First-principles data

When Al2 Mo3 Nb3 (No. 25) (uniaxial [100] strain of +0.8%) is calculated with GGA-PBEsol, the density of states within about 0.2 eV of the Fermi level is 0.910 states/eV per atom, the energy relative to the unstrained cell is 0.869 meV/atom and the uniaxial stress, positive in tension is 2.332 GPa. When ordered Hf0.5Zr0.5O2 (No. 65) ((001)-plane biaxial strain: +3%) is calculated with SCAN, the volume is 13.1 Å³/atom. When rocksalt sodium chloride is calculated with HSE06@PBE, the theoretical band gap is 6.28 eV. Experiment gives it a band gap of 9.0 eV. We ran PBEsol+D3 on a sheet of Sb2S3 (-0.5% biaxial strain in its plane) and found that its electron affinity is 5.13 eV. When Sn2GeSi5 (Cm) (+2.4% uniaxial strain along [001]) is calculated with GGA-PBE, the volume is 24.7 Å³/atom. When Ge1 Hg1 Li4 O4 (No. 12) (at 3 GPa) is calculated with GGA-PBEsol, the theoretical band gap is 0.00 eV. When ordered Ge0.25Si0.75 (No. 10) ((001)-plane biaxial strain: +1.6%) is calculated with PET-MAD-S 1.6 (machine-learned potential), the energy relative to the unstrained cell is 6.020 meV/atom and the mean in-plane stress, positive in tension is 2.841 GPa. When wurtzite ZnSe (P63mc) is calculated with GGA-PBEsol, the volume is 23.0 Å³/atom. Experiment gives it a volume of 22.39 Å³/atom (diffraction). When Ag1 Co1 Te4 (No. 14) is calculated with GGA-PBEsol, the mean distance from the Ag site to its 6 nearest neighbours is 2.845 Å. When Al1 As2 In5 P4 (No. 156) ((0001)-plane biaxial strain: -1%) is calculated with SCAN, the theoretical smallest direct gap is 0.784 eV. When Bi2Sb2SeTe5 (R3m) (-0.75% biaxial strain in the (0001) plane) is calculated with PBE+D3(BJ), the volume is 31.4 Å³/atom. When Ir1 Ni3 Si8 (No. 166) ((0001)-plane biaxial strain: -2.4%) is calculated with PET-MAD-S 1.6 (machine-learned potential), the volume is 13.2 Å³/atom. We ran PBEsol+D3 on alpha-BeCl2 (Ibam) (+3.6% biaxial strain in the (001) plane, other dimensions held) and found that its hole mass (harmonic mean over directions) is 3.466 m_e. We ran GGA-PBEsol on Ga2 N5 Sc2 Y1 (No. 166) (remark: without LO-TO splitting) and found that its highest zone-center phonon is 639 cm-1. When Cl12 Cs4 Sn1 Ti1 (No. 123) (at 1 GPa) is calculated with CHGNet 0.3.0 (machine-learned potential), the volume is 30.7 Å³/atom. We ran GGA-PBE on Al1 In1 O3 (No. 161) ((10-10)-plane biaxial strain: +0.5%) and found that its electron effective mass is 0.27 m_e. When Si5 Ta1 W3 (No. 8) is calculated with r²SCAN, the formation energy is -0.22 eV/atom. When cubic zirconium nitride is calculated with r2SCAN+SOC, the volume is 12.1 Å³/atom. As measured, it has a volume of 11.99 Å³/atom (diffraction). When Al1 Ga1 O3 (No. 155) is calculated with HSE06@PBE, the theoretical band gap is 5.84 eV. In the lab, Al1 Ga1 O3 (alloy, R-3c) shows a band gap of 6.45 eV (film, XPS energy-loss onset). When Ba1 Mn2 O5 Sr1 (No. 26) (ferromagnetic (010) planes stacked antiferromagnetically) is calculated with HSE, the magnetic moment is 0.00 μB/atom. When Mg2 O8 Zr3 (No. 186) is calculated with RPBE (remark: doubtful: it includes the strain energy of another functional's geometry), the formation energy is -2.97 eV/atom. We ran GGA-PBE on Cd1 Mg1 O5 Zn3 (No. 160) and found that its theoretical smallest direct gap is 0.433 eV. When a sheet of Mo1 S1 Te1 (uniaxial strain ε_xx = +1%, x ∥ shortest lattice vector) is calculated with HSE06@PBE, the theoretical smallest direct gap is 1.813 eV. We ran PET-OMat-S+D3(BJ) (machine-learned potential) on thortveitite-type magnesium pyroarsenate and found that its volume is 12.0 Å³/atom. As measured, it has a volume of 11.77 Å³/atom (diffraction). We ran SevenNet-0 (machine-learned potential) on FeSi-type ruthenium monosilicide and found that its volume is 13.0 Å³/atom. When WC-type tantalum nitride is calculated with SCAN, the formation energy is -1.29 eV/atom. As measured, TaN (phase not stated) has a formation enthalpy of -250.8 kJ/mol (298.15 K). We ran GGA-PBEsol on vacancy-ordered double perovskite Cs2PtCl6 (Fm-3m) (+1.5% biaxial strain in the (001) plane) and found that its theoretical band gap is 1.96 eV. Experiment gives unstrained Cs2PtCl6 (Fm-3m) an optical gap of 2.16 eV (powder). When Bi1 Mg3 Sb1 (No. 156) ((0001)-plane biaxial strain: -0.8%) is calculated with r²SCAN, the lowest optical phonon at the zone centre (negative if imaginary) is 68.42 cm⁻¹. When Al1 In2 P2 Sb1 (No. 44) (-3% (001) biaxial strain, out-of-plane dimension fixed) is calculated with PBE0, the theoretical band gap is 1.96 eV. When ordered W0.5Mo0.5N (No. 25) (+2% uniaxial deformation along [100], cell otherwise fixed) is calculated with LDA, the mean Fermi velocity is 5.083 10⁵ m/s. We ran r2SCAN+rVV10 on ordered Sn0.25Ge0.75 (No. 115) and found that its elastic constant C33 is 106.3 GPa, its elastic constant C44 is 52.53 GPa, its Poisson's ratio (Hill average) is 0.227, its Vickers hardness (empirical estimate) is 6.406 GPa, its longitudinal speed of sound in a polycrystal is 4.678 km/s and its transverse speed of sound in a polycrystal is 2.781 km/s. When Ir1 Mo1 Ru5 W1 (No. 38) is calculated with GGA-PBEsol, the volume is 13.9 Å³/atom.